TiSeTe in R3m / GGA-PBEsol / electronic density of states near the Fermi level (within about 0.2 eV) 0.581 states/eV per atom / average v$_{F}$ 2.084 10⁵ m/s
TaTiCN in P4/mmm / r2SCAN+rVV10 / electronic density of states near the Fermi level (within about 0.2 eV) 0.333 states/eV per atom / average v$_{F}$ 8.315 10⁵ m/s
TaWS$_{2}$Se$_{2}$ in P3m1 / SCAN / electronic density of states near the Fermi level (within about 0.2 eV) 0.411 states/eV per atom
Nd1 Pd2 Si2 in I4/mmm / GGA-PBEsol / electronic density of states near the Fermi level (within about 0.2 eV) 1.419 states/eV per atom / spin polarization P close to the Fermi level 53.77 % / largest local spin magnetic moment μ$_{spin}$ 2.986 μ_B
Fe2PCl in P4mm, +2% uniaxial strain along [110] / r2SCAN+rVV10 / electronic density of states near the Fermi level (within about 0.2 eV) 0.552 states/eV per atom / average v$_{F}$ 3.107 10⁵ m/s / spin polarization P close to the Fermi level -2.20 % / largest local spin magnetic moment μ$_{spin}$ 2.639 μ_B
TiAl in P$\bar{3}$m1 / r2SCAN+rVV10 / electronic density of states near the Fermi level (within about 0.2 eV) 0.693 states/eV per atom / average v$_{F}$ 4.079 10⁵ m/s
NbW2Mo3 in C2/m, -0.8% biaxial strain in the (001) plane / GGA-PBEsol / electronic density of states near the Fermi level (within about 0.2 eV) 0.470 states/eV per atom
Zr$_{2}$CN in P4/mmm, under uniaxial strain of +1.5% in the [001] direction / r2SCAN meta-GGA / electronic density of states near the Fermi level (within about 0.2 eV) 0.241 states/eV per atom / average v$_{F}$ 8.397 10⁵ m/s / energy difference ΔE with respect to the unstrained lattice 3.966 meV atom⁻¹ / uniaxial normal stress (compression negative) 6.554 GPa
ε-Hf$_{3}$N$_{2}$ / GGA-PBEsol / electronic density of states near the Fermi level (within about 0.2 eV) 0.322 states/eV per atom
HfZrNbN$_{3}$ in I4mm / GGA-PBEsol / electronic density of states near the Fermi level (within about 0.2 eV) 0.358 states/eV per atom
AlB2-type HfB2 in P6/mmm / r2SCAN meta-GGA / electronic density of states near the Fermi level (within about 0.2 eV) 0.090 states/eV per atom
ordered Zr$_{0.5}$Ti$_{0.5}$Se$_{2}$ in P$\bar{4}$m2 / GGA-PBE (remark: doubtful) / electronic density of states near the Fermi level (within about 0.2 eV) 0.113 states/eV per atom
Pb$_{2}$NiSe$_{2}$Te in P3m1 / GGA-PBEsol / electronic density of states near the Fermi level (within about 0.2 eV) 0.529 states/eV per atom
CsCl-type ScAl, -2.4% biaxial strain parallel to (001) / DFT-LDA / electronic density of states near the Fermi level (within about 0.2 eV) 0.403 states/eV per atom / average v$_{F}$ 4.184 10⁵ m/s / energy difference ΔE with respect to the unstrained lattice 3.982 meV atom⁻¹ / mean in-plane stress (negative in compression) -1.209 GPa
Au$_{3}$Sn$_{2}$Bi$_{2}$ in Cm, at a pressure of 9 GPa / DFT-LDA / electronic density of states near the Fermi level (within about 0.2 eV) 0.372 states/eV per atom
MoTaW2N4 in P2/m, at 2.5 GPa / r2SCAN meta-GGA / electronic density of states near the Fermi level (within about 0.2 eV) 0.462 states/eV per atom
Co$_{3}$PdMn$_{2}$ in P3m1, sheared by +2.25% between the [0001] and [11$\bar{2}$0] axes / r2SCAN meta-GGA / electronic density of states near the Fermi level (within about 0.2 eV) 0.886 states/eV per atom / spin polarization P close to the Fermi level -23.91 % / largest local spin magnetic moment μ$_{spin}$ 2.325 μ_B
Pb$_{2}$TiMnO$_{6}$ in P4/mmm / r2SCAN+rVV10 / electronic density of states near the Fermi level (within about 0.2 eV) 0.092 states/eV per atom / spin polarization P close to the Fermi level 70.25 % / largest local spin magnetic moment μ$_{spin}$ 2.768 μ_B
InB3N4 in Pmm2 / DFT-LDA / electronic density of states near the Fermi level (within about 0.2 eV) 0.117 states/eV per atom
Pt2Ni2GeSi3 in Pm / PW91 / electronic density of states near the Fermi level (within about 0.2 eV) 0.261 states/eV per atom
LiCu$_{6}$Cd in P4/mmm / AM05 (remark: doubtful: it relaxed to a cell whose proportions differ from the given one's by over 8%) / electronic density of states near the Fermi level (within about 0.2 eV) 0.277 states/eV per atom
Ag$_{4}$CuAl$_{5}$ in P$\bar{6}$m2, at a pressure of 1.5 GPa / AM05 / electronic density of states near the Fermi level (within about 0.2 eV) 0.250 states/eV per atom
AuCuSn$_{8}$ in C222, sheared by +1.5% between the [100] and [001] axes / GGA-PBEsol (remark: doubtful) / electronic density of states near the Fermi level (within about 0.2 eV) 0.455 states/eV per atom
TaCd3 in Pm-3m / GGA-PBE / electronic density of states near the Fermi level (within about 0.2 eV) 0.385 states/eV per atom / average v$_{F}$ 5.202 10⁵ m/s
WMoP2Br2 in P-6m2, at 1 GPa / rev-vdW-DF2 / electronic density of states near the Fermi level (within about 0.2 eV) 0.959 states/eV per atom
HfSi3C2Ge2 in Cmm2 / AM05 / electronic density of states near the Fermi level (within about 0.2 eV) 0.253 states/eV per atom
CrPCl in P$\bar{6}$m2 / rev-vdW-DF2 / electronic density of states near the Fermi level (within about 0.2 eV) 0.732 states/eV per atom / spin polarization P close to the Fermi level 73.20 % / largest local spin magnetic moment μ$_{spin}$ 3.666 μ_B
GdPtHgCd in F$\bar{4}$3m / PBEsol+U / electronic density of states near the Fermi level (within about 0.2 eV) 0.546 states/eV per atom / average v$_{F}$ 7.147 10⁵ m/s / spin polarization P close to the Fermi level 5.68 % / largest local spin magnetic moment μ$_{spin}$ 7.086 μ_B
NbMoTe$_{4}$ in P$\bar{6}$m2, +2.4% biaxial strain parallel to (0001) / vdW-DF-cx / electronic density of states near the Fermi level (within about 0.2 eV) 0.530 states/eV per atom
Li$_{2}$AgPb in F$\bar{4}$3m / GGA-PBEsol / electronic density of states near the Fermi level (within about 0.2 eV) 0.266 states/eV per atom / average v$_{F}$ 10.16 10⁵ m/s
HfNb$_{2}$N$_{3}$ in P$\bar{3}$m1, lattice fixed to that of HfZr$_{2}$N$_{3}$ / LAK / electronic density of states near the Fermi level (within about 0.2 eV) 0.475 states/eV per atom
alpha-Co in P6$_{3}$/mmc / r2SCAN meta-GGA / electronic density of states near the Fermi level (within about 0.2 eV) 0.723 states/eV per atom / spin polarization P close to the Fermi level -68.57 % / largest local spin magnetic moment μ$_{spin}$ 1.893 μ_B; vs expt.: ordered moment = 1.71 μB (powder, for Co)